1. Na2InHf2N4F (space group R-3m), temperature: 300: Boltzmann equation in PET-MAD, on a structure that the potential relaxed and DFT didn't average lattice thermal conductivity at 300 K from the Boltzmann transport equation with a machine-learned potential 10.47 W/(m·K), maximum directional lattice thermal conductivity κ$_{lat}$ at T = 300 K (BTE with MLIP force constants) 14.72 W/(m·K), MLIP-BTE phonon thermal conductivity at 300 K, minimised over all directions 1.96 W/(m·K), κ$_{L}$,max/κ$_{L}$,min at 300 K (MLIP, BTE) 7.51, average isotopically pure lattice thermal conductivity at 300 K (BTE, machine-learning potential) 10.52 W/(m·K), MLIP-BTE average phonon linewidth normalized by frequency at 300 K 1.77 %
2. Zn$_{2}$GeAsTe$_{2}$I (space group Pm), temperature: 300: Boltzmann equation in PET-MAD, on a structure that the potential relaxed and DFT didn't average lattice thermal conductivity at 300 K from the Boltzmann transport equation with a machine-learned potential 4.27 W/(m·K), maximum directional lattice thermal conductivity κ$_{lat}$ at T = 300 K (BTE with MLIP force constants) 5.92 W/(m·K), MLIP-BTE phonon thermal conductivity at 300 K, minimised over all directions 3.38 W/(m·K), κ$_{L}$,max/κ$_{L}$,min at 300 K (MLIP, BTE) 1.75, average isotopically pure lattice thermal conductivity at 300 K (BTE, machine-learning potential) 4.37 W/(m·K), MLIP-BTE average phonon linewidth normalized by frequency at 300 K 1.00 %
3. Al$_{5}$Ga$_{6}$Cs$_{8}$Cl (space group R$\bar{3}$c), temperature: 300: Boltzmann equation in PET-MAD, on a structure that the potential relaxed and DFT didn't average lattice thermal conductivity at 300 K from the Boltzmann transport equation with a machine-learned potential 0.31 W/(m·K), maximum directional lattice thermal conductivity κ$_{lat}$ at T = 300 K (BTE with MLIP force constants) 0.32 W/(m·K), MLIP-BTE phonon thermal conductivity at 300 K, minimised over all directions 0.30 W/(m·K), κ$_{L}$,max/κ$_{L}$,min at 300 K (MLIP, BTE) 1.07, average isotopically pure lattice thermal conductivity at 300 K (BTE, machine-learning potential) 0.31 W/(m·K), MLIP-BTE average phonon linewidth normalized by frequency at 300 K 6.50 %
4. SnSe$_{2}$ (space group I$\bar{4}$2d), temperature: 300: Boltzmann equation in PET-MAD, on a structure that the potential relaxed and DFT didn't average lattice thermal conductivity at 300 K from the Boltzmann transport equation with a machine-learned potential 1.70 W/(m·K), maximum directional lattice thermal conductivity κ$_{lat}$ at T = 300 K (BTE with MLIP force constants) 2.35 W/(m·K), MLIP-BTE phonon thermal conductivity at 300 K, minimised over all directions 1.38 W/(m·K), κ$_{L}$,max/κ$_{L}$,min at 300 K (MLIP, BTE) 1.71, average isotopically pure lattice thermal conductivity at 300 K (BTE, machine-learning potential) 1.74 W/(m·K), MLIP-BTE average phonon linewidth normalized by frequency at 300 K 1.20 %; vs observed: SnSe2 (P-3m1): thermal conductivity 0.9 W/(m K) (single crystal, along c, 300 K, laser flash)
5. Ca$_{2}$Ge (space group Fm$\bar{3}$m), temperature: 300: Boltzmann equation in PET-MAD, on a structure that the potential relaxed and DFT didn't average lattice thermal conductivity at 300 K from the Boltzmann transport equation with a machine-learned potential 5.61 W/(m·K), maximum directional lattice thermal conductivity κ$_{lat}$ at T = 300 K (BTE with MLIP force constants) 5.61 W/(m·K), MLIP-BTE phonon thermal conductivity at 300 K, minimised over all directions 5.61 W/(m·K), κ$_{L}$,max/κ$_{L}$,min at 300 K (MLIP, BTE) 1.00, average isotopically pure lattice thermal conductivity at 300 K (BTE, machine-learning potential) 5.78 W/(m·K), MLIP-BTE average phonon linewidth normalized by frequency at 300 K 1.94 %
6. BeSnAs2 (space group I-42d), temperature: 300: Boltzmann equation in PET-MAD, on a structure that the potential relaxed and DFT didn't average lattice thermal conductivity at 300 K from the Boltzmann transport equation with a machine-learned potential 25.39 W/(m·K), maximum directional lattice thermal conductivity κ$_{lat}$ at T = 300 K (BTE with MLIP force constants) 26.07 W/(m·K), MLIP-BTE phonon thermal conductivity at 300 K, minimised over all directions 24.01 W/(m·K), κ$_{L}$,max/κ$_{L}$,min at 300 K (MLIP, BTE) 1.09, average isotopically pure lattice thermal conductivity at 300 K (BTE, machine-learning potential) 26.97 W/(m·K), MLIP-BTE average phonon linewidth normalized by frequency at 300 K 0.29 %
7. Nb$_{3}$NiBi$_{2}$PbTlO$_{13}$ (space group P1), temperature: 300: Boltzmann equation in PET-OMat, on a structure that the potential relaxed and DFT didn't (remark: without scattering by spins) average lattice thermal conductivity at 300 K from the Boltzmann transport equation with a machine-learned potential 1.17 W/(m·K), maximum directional lattice thermal conductivity κ$_{lat}$ at T = 300 K (BTE with MLIP force constants) 1.23 W/(m·K), MLIP-BTE phonon thermal conductivity at 300 K, minimised over all directions 1.10 W/(m·K), κ$_{L}$,max/κ$_{L}$,min at 300 K (MLIP, BTE) 1.12, average isotopically pure lattice thermal conductivity at 300 K (BTE, machine-learning potential) 1.17 W/(m·K), a-axis lattice thermal conductivity at 300 K (BTE, machine-learned potential) 1.19 W/(m·K)
8. Zn$_{2}$MgS$_{3}$ (space group Imm2), temperature: 300: Boltzmann equation in PET-MAD, on a structure that the potential relaxed and DFT didn't average lattice thermal conductivity at 300 K from the Boltzmann transport equation with a machine-learned potential 19.12 W/(m·K), maximum directional lattice thermal conductivity κ$_{lat}$ at T = 300 K (BTE with MLIP force constants) 20.66 W/(m·K), MLIP-BTE phonon thermal conductivity at 300 K, minimised over all directions 16.95 W/(m·K), κ$_{L}$,max/κ$_{L}$,min at 300 K (MLIP, BTE) 1.22, average isotopically pure lattice thermal conductivity at 300 K (BTE, machine-learning potential) 19.84 W/(m·K), MLIP-BTE average phonon linewidth normalized by frequency at 300 K 1.20 %
9. Pd$_{4}$NiO$_{5}$ (space group P$\bar{1}$), temperature: 300: Boltzmann equation in PET-OMat, on a structure that the potential relaxed and DFT didn't average lattice thermal conductivity at 300 K from the Boltzmann transport equation with a machine-learned potential 39.92 W/(m·K), maximum directional lattice thermal conductivity κ$_{lat}$ at T = 300 K (BTE with MLIP force constants) 44.23 W/(m·K), MLIP-BTE phonon thermal conductivity at 300 K, minimised over all directions 36.38 W/(m·K), κ$_{L}$,max/κ$_{L}$,min at 300 K (MLIP, BTE) 1.22, average isotopically pure lattice thermal conductivity at 300 K (BTE, machine-learning potential) 43.65 W/(m·K), MLIP-BTE average phonon linewidth normalized by frequency at 300 K 0.45 %
10. LiAgCdSnSe4 (space group I-4), temperature: 300: Boltzmann equation in PET-MAD, on a structure that the potential relaxed and DFT didn't average lattice thermal conductivity at 300 K from the Boltzmann transport equation with a machine-learned potential 1.34 W/(m·K), maximum directional lattice thermal conductivity κ$_{lat}$ at T = 300 K (BTE with MLIP force constants) 1.39 W/(m·K), MLIP-BTE phonon thermal conductivity at 300 K, minimised over all directions 1.24 W/(m·K), κ$_{L}$,max/κ$_{L}$,min at 300 K (MLIP, BTE) 1.13, average isotopically pure lattice thermal conductivity at 300 K (BTE, machine-learning potential) 1.35 W/(m·K), MLIP-BTE average phonon linewidth normalized by frequency at 300 K 2.79 %
11. Sr$_{2}$CsI$_{5}$ (space group Cmcm), temperature: 300: Boltzmann equation in PET-MAD, on a structure that the potential relaxed and DFT didn't average lattice thermal conductivity at 300 K from the Boltzmann transport equation with a machine-learned potential 0.37 W/(m·K), maximum directional lattice thermal conductivity κ$_{lat}$ at T = 300 K (BTE with MLIP force constants) 0.59 W/(m·K), MLIP-BTE phonon thermal conductivity at 300 K, minimised over all directions 0.16 W/(m·K), κ$_{L}$,max/κ$_{L}$,min at 300 K (MLIP, BTE) 3.62, average isotopically pure lattice thermal conductivity at 300 K (BTE, machine-learning potential) 0.37 W/(m·K), MLIP-BTE average phonon linewidth normalized by frequency at 300 K 4.44 %
12. Be$_{2}$ZnO$_{3}$ (space group Cmc2$_{1}$), temperature: 300: Boltzmann equation in PET-MAD, on a structure that the potential relaxed and DFT didn't average lattice thermal conductivity at 300 K from the Boltzmann transport equation with a machine-learned potential 28.66 W/(m·K), maximum directional lattice thermal conductivity κ$_{lat}$ at T = 300 K (BTE with MLIP force constants) 31.13 W/(m·K), MLIP-BTE phonon thermal conductivity at 300 K, minimised over all directions 24.04 W/(m·K), κ$_{L}$,max/κ$_{L}$,min at 300 K (MLIP, BTE) 1.30, average isotopically pure lattice thermal conductivity at 300 K (BTE, machine-learning potential) 30.06 W/(m·K), MLIP-BTE average phonon linewidth normalized by frequency at 300 K 0.82 %